Calculated properties

With DD-RSH-CAM+SOC, we obtain for Sr₃Bi₂Se₄Te₂ (R3̄m) a calculated direct band gap of 0.548 eV.
With DD-PBE0, we obtain for Sc₂GeO₄ (Fd3̄m) (external pressure of 12 GPa) a calculated direct band gap of 3.430 eV.
Calculations on CaAgTeBr (R3̄m) (constrained to the CaAgTeI lattice) with r2SCAN+D3(BJ) yield a calculated direct band gap of 2.248 eV.
With HSE06@PBE, we obtain for TlInB2O6 (R-3) (-2% biaxial strain in the (11-20) plane) a calculated direct band gap of 3.900 eV.
With evGW@r2SCAN, we obtain for ordered Cs₀.₅Rb₁.₅Cd₂OSe₂ (P1) a calculated direct band gap of 2.869 eV.
With TPSSh, we obtain for NaInPH (P63mc) a calculated direct band gap of 2.222 eV.
With SCAN0, we obtain for YGaSe3 (Pnma) a calculated direct band gap of 2.189 eV.
Calculations on NaYIn₂I₆ (R3) with r2SCANh yield a calculated direct band gap of 3.652 eV.
With LDA, we obtain for AlN (Fm-3m) (-1% uniaxial strain along [110]) a calculated direct band gap of 6.262 eV. In the lab, AlN (F-43m) shows a smallest direct gap of 5.93 eV (film, spectroscopic ellipsometry).
Calculations on ordered Zr₀.₇₅Ti₀.₂₅O₂ (P4̄3m) ((001) in-plane biaxial strain of -1.2%) with HSE06 yield a calculated direct band gap of 5.242 eV, an E(ε) − E(0) of 4.812 meV atom⁻¹ and an average of the two in-plane principal stresses (tension taken as positive) of -5.633 GPa.
With HSE06, we obtain for Ba₃Sb₂P (P6̄2m) a calculated direct band gap of 1.294 eV.
With HSE06, we obtain for Cs₂SnPbSe₆ (P1) ((001) in-plane biaxial strain of -1%) (remark: doubtful: it relaxed to a cell whose proportions differ from the given one's by over 8%) a calculated direct band gap of 1.464 eV, a harmonic average of the effective mass of holes over crystal directions of 1.159 m₀, an E(ε) − E(0) of 0.541 meV atom⁻¹ and an average of the two in-plane principal stresses (tension taken as positive) of -0.209 GPa.
Calculations on CsCuBr2I (I4/mmm) (on the lattice of CsAgBr2I) with B1WC yield a calculated direct band gap of 0.892 eV.
Calculations on ordered Sr₀.₈Ca₀.₂O (I4/m) with B1WC yield a calculated direct band gap of 4.747 eV.
With mTASK, we obtain for AgInS2 (Pna21) a calculated direct band gap of 1.865 eV. As measured, AgInS2 (Pna21) has a band gap of 1.98 eV (300 K, polarized electroreflectance).
With sX-LDA, we obtain for ordered Ba₀.₅Sr₀.₅Se₀.₇₅Te₀.₂₅ (Pmmm) ((001) in-plane biaxial strain of +2%) a calculated direct band gap of 2.292 eV.
Calculations on PbZnS2O8 (P-3) (on the lattice of BaZnS2O8) with HSE06 yield a calculated direct band gap of 5.979 eV and a harmonic average of the effective mass of holes over crystal directions of 2.119 m₀.
With TASK, we obtain for ScGe₂SbTe₅ (P3m1) (external pressure of 3 GPa) a calculated direct band gap of 0.152 eV.
With r2SCAN, we obtain for LiLa2NbO6 (P21/c) a calculated direct band gap of 4.029 eV.
With GW (G0W0@PBE), we obtain for Ga2AlAs3 (I-4m2) (+2.4% biaxial strain in the (001) plane) a calculated direct band gap of 1.309 eV.
Calculations on ordered Zn₀.₅Hg₀.₅Se (P2₁/m) with rev-vdW-DF2 yield a calculated direct band gap of 0.305 eV.
With GW (G0W0@PBE), we obtain for C₁₆H₄₈Ge₄Tl₂P₂ (P1̄) a calculated direct band gap of 5.092 eV.
Calculations on Ba₄BiI₅ (Immm) (+1.12% shear, axes [010] and [001]) with GW (G0W0@r2SCAN) yield a calculated direct band gap of 2.464 eV.
Calculations on C₈H₅FN₂O₆ (P1̄) with HISS+SOC yield a calculated direct band gap of 4.407 eV.
Calculations on CaSn₄Se₅ (R3̄m) with HSE06 yield a calculated direct band gap of 0.220 eV.
Calculations on y-Y₂Si₂O₇ (+4.5% shear, axes [001] and [010]) with HSE06 yield a calculated direct band gap of 7.149 eV.
Calculations on a two-dimensional crystal of ScGeBiTe₄ (biaxial in-plane strain ε = +3%) with GLLB-SC yield a calculated direct band gap of 1.405 eV.
With M06-2X, we obtain for NaLiRaSnSe4 (I-4) a calculated direct band gap of 5.241 eV.
Calculations on KAg3HfTe4 (P-43m) with HSE06 yield a calculated direct band gap of 3.030 eV and a harmonic average of the effective mass of holes over crystal directions of 0.571 m₀.
With B3LYP, we obtain for Cd₃Hg₃SSe₅ (Cm) a calculated direct band gap of 0.781 eV.
With HSE06, we obtain for LuTaO₄ (Cmc2₁) (+1% axial strain in the [001] direction) a calculated direct band gap of 5.346 eV.
With HSE06+D3, we obtain for cinnabar (HgS) (P3₂21) ((112̄0) in-plane biaxial strain of +0.75%) (remark: doubtful: two programs disagree under rev-vdW-DF2) a calculated direct band gap of 2.650 eV. When unstrained HgS (cinnabar (alpha), P3121) is measured, the band gap is 2.1 eV (direct).